Simulation summary

Within r2SCAN+D3(BJ)-ATM, K2LaYTe4 [P2/m] is found to have a hole mass (harmonic mean over directions) of 0.437 m_e and a highest zone-centre vibration of the computed cell of 169.5 cm⁻¹.

Within GGA-PBEsol, Be2C3 [Pnnm] (+3.6% axial strain along [010] at fixed cross-section) (remark: without LO-TO splitting) is found to have a highest zone-center phonon frequency of 1831 cm⁻¹.

SrMgAu2Ga2 [P-3m1] was studied in r²SCAN, where its formation energy equals -0.64 eV per atom.

Mg6S2Te3Se [Cm] was studied in BLYP, where its computed band gap equals 1.70 eV.

Within GGA-PBEsol, Pt5Pb3 [Cmmm] (same cell size and shape as Rh5Pb3) is found to have a density of states within about 0.2 eV of the Fermi level of 0.640 states/eV per atom.

TiNbMoCu [F-43m] ((001)-plane biaxial strain: -0.5%) was studied in r²SCAN, where its lowest optical phonon at the zone centre (negative if imaginary) equals 171.8 cm⁻¹.

Within GFN1-xTB (tight binding), zinc-blende BeSe [F-43m] ((001)-plane biaxial strain: +0.5%) is found to have a volume of 17.1 Å³ per atom.

Within HSE06, FeCuN [P4/nmm] (12 GPa) is found to have a density of states within about 0.2 eV of the Fermi level of 0.256 states/eV per atom, a spin polarisation near the Fermi level of -17.43 % and a largest spin moment on one atom of 3.700 μB.

Within GGA-PBEsol, Ti3N [R-3c] is found to have a volume of 13.4 Å³ per atom.

NbNi3 [Pm-3n] was studied in HSE06, where its lowest optical phonon at the zone centre (negative if imaginary) equals 98.36 cm⁻¹.

KScPo2 [P6_3/mmc] was studied in HSE06, where its formation energy equals -1.21 eV per atom.

Within r2SCAN+SOC, SrZnGa4 [P6/mmm] is found to have a volume of 20.6 Å³ per atom.

Sr2OsGa [R3m] was studied in WC+SOC, where its density of states within about 0.2 eV of the Fermi level equals 0.751 states/eV per atom.

antiperovskite Li3OI was studied in GGA-PBEsol, where its elastic constant C44 equals 45.36 GPa, its Poisson's ratio (Hill average) equals 0.211, its longitudinal speed of sound in a polycrystal equals 4.900 km/s, its transverse speed of sound in a polycrystal equals 2.966 km/s and its elastic Debye temperature equals 406.7 K.

TaWMo2C4 [Pmm2] was studied in PET-OMat-S (machine-learned potential), where its shear modulus (Hill average) equals 212.7 GPa, its Young's modulus (Hill average) equals 526.4 GPa, its Poisson's ratio (Hill average) equals 0.237, its longitudinal speed of sound in a polycrystal equals 7.262 km/s, its transverse speed of sound in a polycrystal equals 4.261 km/s and its elastic Debye temperature equals 637.9 K.

Within GGA-PBEsol, CaGa6 [P4/mmm] (same cell size and shape as SrGa6) is found to have a density of states within about 0.2 eV of the Fermi level of 0.315 states/eV per atom.

Within r²SCAN, W8NbMo [P-1] (-4.5% (001) biaxial strain, out-of-plane dimension fixed) is found to have a lowest optical phonon at the zone centre (negative if imaginary) of 152.8 cm⁻¹.

Nb4B2SnTe [P-6m2] (+2.4% axial strain along [11-20] at fixed cross-section) was studied in GGA-PBEsol, where its lowest optical phonon at the zone centre (negative if imaginary) equals 85.27 cm⁻¹.

PtTe5 [P2/m] was studied in LDA, where its density of states within about 0.4 eV of the Fermi level equals 0.378 states/eV per atom.

In5As4Sb [R3m] was studied in LDA, where its volume equals 28.8 Å³ per atom.

Within r²SCAN, titanite-type CaAlSiO4F is found to have a volume of 10.8 Å³ per atom. Experiment gives it a volume of 10.75 Å³/atom (diffraction).

Hf2CoCuGe2 [P3m1] was studied in r²SCAN, where its volume equals 15.6 Å³ per atom.

Within HSE06, Ba2MgO3 [P-3m1] is found to have a density of 5.723 g/cm³, a mean distance to the nearest neighbour of 2.517 Å, a lattice constant a of 3.591 Å, a lattice constant c of 9.012 Å and a mean distance from the Ba site to its 6 nearest neighbours of 2.673 Å.

Within LDA, CdIn4P4S [R3m] is found to have a hole mass (harmonic mean over directions) of 0.137 m_e.

Within HSE06, AgSn2 [Fm-3m] ((111)-plane biaxial strain: +0.8%) is found to have an energy relative to the unstrained cell of 0.194 meV/atom and a mean in-plane stress, positive in tension of 0.148 GPa.

Within r²SCAN, CaLuZn4 [F-43m] is found to have an electron-phonon coupling constant λ of 0.369 and an electrons' mean free path at 300 K of 8.047 nm.

ScGe2TaO8 [I-4] was studied in r²SCAN, where its lowest optical phonon at the zone centre (negative if imaginary) equals 147.3 cm⁻¹.

Within EAM (force field), Cu2Au2Ag [C2/c] ((001)-plane biaxial strain: +1.5%) (remark: without LO-TO splitting) is found to have a highest zone-center phonon frequency of 198 cm⁻¹.

NaBrF2 [P6_3/mmc] (4 GPa) was studied in evGW0@PBEsol, where its computed smallest direct gap equals 5.132 eV.

Within HSE06, CsRbSn2O3 [R-3m] ((10-10)-plane biaxial strain: -1.6%) is found to have a computed band gap of 1.75 eV.

Within r²SCAN, ZrMoSi2 [P21/m] (on the lattice of ZrTiSi2) is found to have a mean distance to the nearest neighbour of 2.548 Å and a mean distance from the Mo site to its 7 nearest neighbours of 2.675 Å.

Co2NiCu3Sn6 [R-3] was studied in MACE-MPA-0 (machine-learned potential), where its transverse speed of sound in a polycrystal equals 2.099 km/s and its elastic Debye temperature equals 266.5 K.